GaAlAs2 (space group P3m1) (P3m1 order with 33% unlike pairs) was studied in PBE, where its volume per atom equals 23.8 A^3/atom.

Within PET-MAD-S 1.6 (machine-learned potential), Ta3WC2 (tantalum tungsten carbide) (space group P-3m1) (P-3m1 order with 25% unlike pairs) is found to have a volume per atom of 13.4 A^3/atom.

Cd4STe2Se (space group Pmm2) was studied in LDA, where its volume per atom equals 28.8 A^3/atom.

Within PBE+D4, AlB3N4 (space group Imm2) (at 4 GPa) is found to have a volume per atom of 9.3 A^3/atom.

Ge7C (space group Cm) was studied in PBE+D3, where its volume per atom equals 20.6 A^3/atom.

WMoS2Se2 (space group P-6m2) (+0.5% biaxial strain in the (0001) plane) was studied in r2SCAN+D3(BJ), where its volume per atom equals 19.3 A^3/atom.

Within PET-OMAD-S (machine-learned potential), Hg2P3Cl (space group C2/c) (+1.6% uniaxial strain along [100]) is found to have a volume per atom of 21.6 A^3/atom.

Cd7S3Se2Te2 (space group Imm2) (-0.5% biaxial strain in the (010) plane) was studied in SevenNet-l3i5 (machine-learned potential), where its volume per atom equals 29.7 A^3/atom.

Within PBE, ScLaAl2O6 (scandium lanthanum aluminum oxide) (space group P-3m1) is found to have a volume per atom of 12.1 A^3/atom.

Within PBEsol, WSiC2 (space group P3m1) (-3.6% biaxial strain in the (0001) plane) is found to have a volume per atom of 10.9 A^3/atom.

beta-Mg2P2O7 (space group C2/m) was studied in MACE-MPA-0 (machine-learned potential), where its volume per atom equals 11.0 A^3/atom. Experimentally, it has a volume of 10.69 Å³/atom (diffraction).

LiFeNbO4 (lithium iron niobium oxide) (space group Imma) was studied in PBE, where its volume per atom equals 11.5 A^3/atom.

Within r²SCAN, HgZnS2 (mercury zinc sulfide) (space group Cm) (+1.6% biaxial strain in the (001) plane) is found to have a volume per atom of 22.9 A^3/atom.

Within MACE-MPA-0 (machine-learned potential), PtNiGeSi (space group Pmn21) is found to have a volume per atom of 14.6 A^3/atom.

Within PBE, Mg4MnO5 (space group R-3m) (+0.8% uniaxial strain along [0001]) is found to have a volume per atom of 10.0 A^3/atom.

the Ru-Al compound RuAl2 (space group P4/mmm) was studied in revPBE, where its volume per atom equals 17.3 A^3/atom.